DFT results

Crystal & Space group & System & Theory & Remark & Result & lab value \\
\hline
InN & F$\bar{4}$3m & (110) face, 8.8 Å film & PBEsol & - & surface energy 1.46 J/m² & - \\
pyrite-type ZnSe$_2$ & - & (110) face, 8.8 Å film & HSE06@PBE & - & ionization potential 5.73 eV & - \\
ordered Sb$_2$Se$_{1.5}$Te$_{1.5}$ & C2/m & - & revPBE & - & calculated smallest direct gap 0.255 eV & - \\
spinel NiCr$_2$O$_4$ & Fd$\bar{3}$m & - & WC & - & density of states within about 0.4 eV of the Fermi level 0.501 states/eV per atom; spin polarisation near the Fermi level 99.55 %; largest spin moment on one atom 2.651 μB & NiCr2O4 (Fddd): ordered moment = 1.83 μB (for Ni, 2 K, neutron powder diffraction) \\
W3Mo2 & C2/m & (100) surface, 13.0 Å film & r2SCAN & - & density of states within about 0.2 eV of the Fermi level 0.707 states/eV per atom & - \\
AgAl & Pm & neutral silver-site vacancy (site 4 of 4), 32-atom cell, Ag-rich & PBEsol & - & formation energy 0.63 eV & - \\
InGaAlAs3 & P3m1 & (11-20) surface, 4.1 Å film & HSE06@PBE & - & calculated band gap 2.41 eV & - \\
ordered GaP$_{0.8}$As$_{0.2}$ & Cm & (010) face, 3.9 Å film & WC & - & electron affinity 3.75 eV & - \\
InAlGa2Sb4 & Pmm2 & Cd substituting for Al, 1 in 4 & PET-OMat-S (machine-learned potential) & - & substitution energy 0.43 eV & - \\
NbSe$_2$ & P6$_3$/mmc & isolated sheet, 4 layers & PBE+D3(BJ) & - & mean distance to the nearest neighbour 2.596 Å; height between the outermost atoms 22.37 Å; mean spacing of the layers 6.329 Å & - \\
LaYTa$_2$O$_8$ & C2 & neutral hydrogen in an interstitial position, 24-atom cell & LDA & - & calculated widest gap near the Fermi level 3.612 eV; calculated gap between filled and empty levels 0.000 eV & - \\
YSc$_3$Al$_2$N$_6$ & C2 & - & PBE & - & hole mass (harmonic mean over directions) 0.398 m_e; highest zone-centre vibration of the computed cell 659.9 cm⁻¹ & - \\
Nb$_4$V$_2$C$_3$N$_3$ & C2/m & - & PBEsol & - & volume 10.1 Å³ per atom & - \\
Al$_2$CTe & R3m & (11$\bar{2}$0) face, 5.4 Å film & WC & doubtful: it includes the strain energy of another functional's geometry & surface energy 0.86 J/m² & - \\
3R-MoSSe & R3m & isolated sheet, 2 layers & LDA & doubtful & ionization potential 5.98 eV & - \\
6R-PbI$_2$ & R$\bar{3}$m & isolated sheet, 2 layers & revPBE+D3(BJ) & - & cleavage energy 0.29 J/m² & - \\
stishovite (SiO2) & P42/mnm & (001) surface, 6.7 Å film & RPBE & doubtful: it includes the strain energy of another functional's geometry & surface energy 2.60 J/m² & SiO2 (phase not stated): mean surface energy = 0.2577 J/m² (powder, filler surface in air, sum of dispersion and polar components, gravimetric wetting measurement) \\
TiTaNb2C4 & P4mm & neutral Ti vacancy, 32-atom cell & r2SCAN & - & mean outward shift of the defect site's first shell of neighbours 0.069 Å; largest shift of a host atom 0.095 Å & - \\
3R-MoS$_2$ & - & isolated sheet, 2 layers & LDA & - & hole mass (harmonic mean over directions) 0.914 m_e & - \\
MgScInC2 & P-4m2 & - & rSCAN & - & calculated band gap 1.04 eV & - \\
SnGeSSe$_3$ & P3m1 & neutral antisite selenium on the tin sublattice, 24-atom cell, from the pure elements & PET-MAD-S 1.6+D3(BJ) (machine-learned potential) & - & formation energy 1.68 eV & - \\
Cu2TeSe & P-6m2 & (11-20) surface, 4.1 Å film & PBEsol & doubtful: it includes the strain energy of another functional's geometry & surface energy 0.52 J/m² & - \\
TaNbP$_2$O$_{10}$ & P4mm & neutral oxygen-site vacancy (site 3 of 4), 28-atom cell, from the pure elements & LDA & doubtful: it includes the strain energy of another functional's geometry & formation energy 7.29 eV & - \\
ordered Cd$_{0.5}$Zn$_{0.5}$Te & R3m & - & PBE+D3(BJ) & - & formation energy -0.25 eV per atom & - \\
MgAgAs-type YAuPb & - & neutral antisite gold on the yttrium sublattice, 24-atom cell, from the pure elements & r2SCAN & - & formation energy 3.77 eV & - \\
TiPt8 & I4/mmm & (001) surface, 5.9 Å film & PBE & - & mean distance to the nearest neighbour 2.702 Å; distance between the film's outermost nuclei 3.945 Å; shortest distance between two atoms 2.657 Å & - \\
S & Pm-3m & - & PBEsol & - & density of states within about 0.4 eV of the Fermi level 0.452 states/eV per atom & - \\
GdFeO3-type YTiO$_3$ & - & (100) face, 8.6 Å film & SevenNet-0 (machine-learned potential) & - & surface energy 0.98 J/m² & - \\
WTaSe$_3$Te & P3m1 & - & vdW-DF-cx & doubtful & density of states within about 0.4 eV of the Fermi level 0.452 states/eV per atom & - \\
MnCoNi$_2$ & Pmmm & - & SevenNet-0 (machine-learned potential) & not the ground state & bulk modulus 131 GPa & - \\
InGa$_5$As$_6$ & P1 & - & r2SCAN & - & lattice constant a 4.048 Å; lattice constant b 6.675 Å; lattice constant c 10.72 Å & - \\
geikielite (MgTiO$_3$) & - & (0001) face, 9.2 Å film & PBEsol & - & electron affinity 2.31 eV & - \\